At the GGA-PBE level, Fe2NdSb2 [I4/mmm] shows a density of states within about 0.2 eV of the Fermi level of 1.478 states/eV per atom, a spin polarisation near the Fermi level of 62.61 % and a largest spin moment on one atom of 3.273 μB.

At the PBEsol+SOC level, AgNb [Cmmm] (constrained to the MoAg lattice) (remark: doubtful) shows a mean Fermi velocity of 5.852 10⁵ m/s.

At the PBE+U level, Al3GdB3 [P63/mmc] shows a lattice constant a of 3.721 Å and a lattice constant c of 17.50 Å.

According to vdW-DF-cx, SnRuSr2O6 [P4/mmm] (8 GPa) (remark: not the ground state; doubtful) has a spin polarisation near the Fermi level of 8.44 % and a largest spin moment on one atom of 0.229 μB.

According to GGA-PBEsol, Ta2MoZn [Fm-3m] has a bulk modulus of 207 GPa.

At the PBE+D3(BJ) level, PbGeP2 [P3m1] (remark: doubtful: the cell is unstable against strain in DFT) shows an elastic constant C11 of 88.99 GPa, an elastic constant C12 of 24.79 GPa, an elastic constant C13 of 7.04 GPa, an elastic constant C33 of 40.45 GPa and an elastic constant C44 of -7.72 GPa.

At the Stillinger-Weber (force field) level, 10H-zinc(II) sulfide (uniaxial [1-100] strain of -2%) shows a volume of 19.7 Å³ per atom. Experimentally, unstrained ZnS (10-layer polytype, P63mc) has a volume of 19.76 Å³/atom (diffraction).

At the GGA-PBE level, Zn2Mg3O5 [R-3m] (biaxially strained by -3% in the (0001) plane) shows an electron effective mass of 0.33 electron masses.

At the RPBE+SOC level, a two-dimensional structure of PtTaS4 (in-plane strain: +1.5%, biaxial) shows a work function of 5.15 eV.

According to HSE, TiSi5N8 [Pm] has a calculated smallest direct gap of 3.660 eV.

At the HSE level, a two-dimensional structure of Sn2TiZrSe8 shows an ionization energy of 6.33 eV.

At the PET-OMAD-S (machine-learned potential) level, Al3As2Sb [P3m1] shows a volume of 24.9 Å³ per atom.

At the GGA-PBEsol level, ScCuCs2Br6 [P4/mmm] shows a formation energy of -1.56 eV per atom.

At the GGA-PBEsol level, In2SbAs [Cm] (R3m order) shows an energy relative to the Cm order of 12.55 meV/atom.

According to MACE-MPA-0 (machine-learned potential), Al6W2Nb [C222] (remark: without LO-TO splitting) has a highest zone-center phonon of 326 cm⁻¹.

According to r²SCAN, 4H-SiC [P63mc] (-2.4% biaxial strain in the (0001) plane) has an energy relative to the unstrained cell of 24.67 meV/atom and a mean in-plane stress, positive in tension of -16.50 GPa.

At the GGA-PBE level, Y2O2Se (yttrium oxyselenide) [P-3m1] (uniaxial [0001] strain of -2%) shows a hole mass (harmonic mean over directions) of 0.705 m_e, an energy relative to the unstrained cell of 3.484 meV/atom and a uniaxial stress, positive in tension of -3.104 GPa.

At the LDA level, PtZrSe4 [C2/m] shows a formation energy of -0.78 eV per atom.

According to GGA-PBE, Y2MgTe4 [P-6m2] has a volume of 40.8 Å³ per atom.

According to PBE+D3(BJ), Ti4S5Se3 [P3m1] (25% unlike-species pairs, P3m1 ordering) has a lattice constant a of 3.361 Å, a lattice constant c of 23.73 Å, a density of 4.211 g/cm³ and a mean distance to the nearest neighbour of 2.470 Å.

At the SevenNet-l3i5 (machine-learned potential) level, Ni2PtHfSi4 [Pm] (remark: doubtful: it relaxed to a cell whose proportions differ from the given one's by over 8%; without LO-TO splitting) shows a highest zone-center phonon of 442 cm⁻¹.

At the GGA-PBEsol level, NiCo3Si8 [I4/mmm] (biaxially strained by -2% in the (001) plane) shows a calculated band gap of 0.00 eV.

At the PBE+D3(BJ) level, TiZrHfTe6 [P3m1] (biaxially strained by +0.75% in the (0001) plane) shows a strain normal to the (0001) plane of -0.361 %.

At the r2SCAN+rVV10 level, cubic thallous iodide shows a shear modulus (Hill average) of 10.32 GPa, a Young's modulus (Hill average) of 26.93 GPa, an energy relative to the Cmcm structure of 9.40 meV/atom, a Poisson's ratio (Hill average) of 0.304 and a longitudinal speed of sound in a polycrystal of 2.220 km/s.